Calculated properties

Q: What does DFT-PBE give for HfPtSi in F-43m (+1% (110) biaxial strain)?
A: The frequency of the lowest Γ-point optical mode (negative values denote imaginary frequencies) is 171.1 cm-1, the one-third of the trace of the high-frequency dielectric tensor is 15.76 and the static refractive index n(0) averaged over directions is 3.970.

Task: estimate the vdW-DF-cx result for Mg2SnSiN4 in I-4 (-2% (001) biaxial strain).
Answer: electron effective mass m* 0.27 m₀

Q: What does PET-OMat-S (machine-learned potential) give for Ga3Al2As3Sb2 in R3m?
A: The cell volume per atom is 26.3 Å³/atom.

Task: estimate the SevenNet-0 (machine-learned potential) result for HfRhSn in P-62m.
Answer: cell volume per atom 19.2 Å³/atom

Task: estimate the vdW-DF result for YAsSe2Te2 in P-6m2 (on the lattice of YTaSe2Te2).
Answer: density of electronic states g(E) within roughly 0.2 eV on either side of the Fermi level 0.853 states/eV per atom

Q: What does PET-OMat-S (machine-learned potential) give for Li3Mg3Ag2 in Amm2?
A: The bulk modulus B0 is 34 GPa.

Task: estimate the DFT-r2SCAN result for a sheet of GeSb2Se2Te2 (remark: doubtful).
Answer: E_vac − E_VBM 5.99 eV

Q: What does DFT-PBE give for Ti2P4Te in P-6m2?
A: The density of electronic states g(E) within roughly 0.2 eV on either side of the Fermi level is 0.493 states/eV per atom.

Q: What does SCAN give for ZrTiGe2Se8 in Immm?
A: The calculated band gap Eg is 0.00 eV.

Task: estimate the MACE-MPA-0 (machine-learned potential) result for TlMnF3 in Pm-3m (remark: not the ground state).
Answer: aggregate compressional wave velocity VP 3.823 km/s, speed of sound (shear waves, polycrystal) 2.017 km/s and θD^el 265.4 K

Task: estimate the PBEsol+D3(BJ) result for β-LiAl in Fd-3m.
Answer: cell volume per atom 15.1 Å³/atom

Task: estimate the rev-vdW-DF2 result for SnReSeTe3 in P3m1.
Answer: volumetric mass density 7.818 g cm⁻³, avg. NN distance rNN 2.808 Å, a-axis lattice constant 3.684 Å, c lattice constant 13.86 Å and mean bond length between the Re site and its 6 nearest neighbours 2.714 Å

Task: estimate the DFT (LDA) result for calcite-type GaBO3 (remark: doubtful).
Answer: orientationally averaged effective hole mass (harmonic average) 1.387 m₀

Q: What does Stillinger-Weber (force field) give for Hg2Zn2SSe3 in Pm?
A: The bulk modulus B0 is 66 GPa.

Q: What does DFT-PBE give for MnGa4 in Im-3m (+3.6% (001) biaxial strain)?
A: The density of electronic states g(E) within roughly 0.4 eV on either side of the Fermi level is 0.360 states/eV per atom and the maximum local spin moment is 1.179 μ_B.
Measurements on unstrained MnGa4 (cubic PtHg4 type, Im-3m) find an ordered moment of 0.8 μB (for Mn, 1.5 K, neutron powder diffraction).

Q: What does DFT-PBE give for Sc2PBr2Cl in Pmmm?
A: The a-axis lattice constant is 5.180 Å, the b is 5.364 Å, the c lattice constant is 5.376 Å, the volumetric mass density is 3.514 g cm⁻³, the avg. NN distance rNN is 2.621 Å and the shortest Cl nearest-neighbour distance is 2.590 Å.

Task: estimate the PET-OMat-S (machine-learned potential) result for Hf2ZrWN4 in Cmmm.
Answer: ΔHf -1.34 eV atom⁻¹

Q: What does PBE+D3(BJ) give for zhangpeishanite (BaFCl) (+0.8% (001) biaxial strain)?
A: The cell volume per atom is 23.6 Å³/atom.
Experiment gives unstrained BaFCl (P4/nmm) a volume of 23.56 Å³/atom (diffraction).

Q: What does PET-MAD-S 1.6 (machine-learned potential) give for SiGe in P-3m1 (lattice parameters set to SiSn values)?
A: The bulk modulus B0 is 27 GPa.

Q: What does rev-vdW-DF2 give for Bi2CoAlO6 in Pmm2 (-1.6% (001) biaxial strain) (remark: not the ground state)?
A: The maximum local spin moment is 2.815 μ_B, the E(ε) − E(0) is 5.576 meV atom⁻¹ and the ⟨σ∥⟩ (tension positive) is -4.290 GPa.

Task: estimate the DFT-PBE result for Si2CGe in R3m (+1% biaxial strain in the (0001) plane).
Answer: cell volume per atom 15.6 Å³/atom

Q: What does DFT (LDA) give for HfNbCN in P4/mmm ((001)-plane biaxial strain: +1.5%, cell clamped out of plane)?
A: The density of electronic states g(E) within roughly 0.2 eV on either side of the Fermi level is 0.357 states/eV per atom and the average vF is 7.914 10⁵ m/s.

Task: estimate the DFT-r2SCAN result for NaAuBr2 in R-3m (2 GPa).
Answer: a-axis lattice constant 4.189 Å, c lattice constant 18.82 Å, volumetric mass density 6.615 g cm⁻³, avg. NN distance rNN 2.872 Å, shortest Na nearest-neighbour distance 2.905 Å and largest Na–ligand distance in the first coordination shell 2.905 Å

Q: What does MACE-MPA-0 (machine-learned potential) give for MgSiAs2 in P3m1?
A: The cell volume per atom is 25.2 Å³/atom.

Q: What does DFT-r2SCAN give for tetragonal CaTiO3 in I4/mcm?
A: The cell volume per atom is 11.2 Å³/atom.
Experiment gives it a volume of 11.76 Å³/atom (298 K, diffraction).

Q: What does DFT-r2SCAN give for fcc Co?
A: The θD^el is 529.0 K.
In the lab, it shows a Debye temperature of 410 K (cubic).

Task: estimate the GW (G₀W₀@PBE) result for Cd2SeTe in P3m1 (+3% (0001) biaxial strain).
Answer: calculated band gap Eg 0.69 eV

Q: What does GW (G₀W₀@PBE) give for HfSSe in P3m1?
A: The calculated smallest direct gap is 2.421 eV.

Task: estimate the MACE-MPA-0 (machine-learned potential) result for Ga2AlPAs2 in P3m1 (remark: without LO-TO splitting).
Answer: ω_max(Γ) 404 cm-1

Q: What does DFT-PBE give for SrSnZr2O6 in P4/mmm (remark: doubtful: it includes the strain energy of another functional's geometry)?
A: The ΔHf is -2.80 eV atom⁻¹.

Task: estimate the PET-OMAD-S (machine-learned potential) result for SrSnNbTiO6 in F-43m (+1.5% (001) biaxial strain).
Answer: cell volume per atom 12.7 Å³/atom

Task: estimate the DFT (LDA) result for ScGe2SbS5 in P3m1.
Answer: orientationally averaged effective hole mass (harmonic average) 1.097 m₀